How well do first-principles methods describe arsenolite (As2O3)?

Lattice constant a. Calculations give 10.91 Å with r²SCAN+D3(BJ). In the lab it is 11.08 Å (cubic) and 11.07 Å (cubic).

Volume. Calculations give 16.29 Å³/atom with r²SCAN+rVV10, 16.58 Å³/atom with r²SCAN+D4, 16.19 Å³/atom with HSE06+D3, 15.12 Å³/atom with PET-OMAD-S+D3(BJ) (machine-learned potential), 16.23 Å³/atom with r²SCAN+D3(BJ), 14.75 Å³/atom with LDA, 16.84 Å³/atom with SevenNet-l3i5+D3(BJ) (machine-learned potential), 16.32 Å³/atom with rev-vdW-DF2, 15.66 Å³/atom with CHGNet 0.3.0+D3(BJ) (machine-learned potential) and 17.65 Å³/atom with r²SCAN. Measurements give 16.98 Å³/atom (diffraction) and 16.97 Å³/atom (295 K, diffraction).

Static dielectric constant. Calculations give 4.3 with r²SCAN. Experiment gives 3.3 (senarmontite type).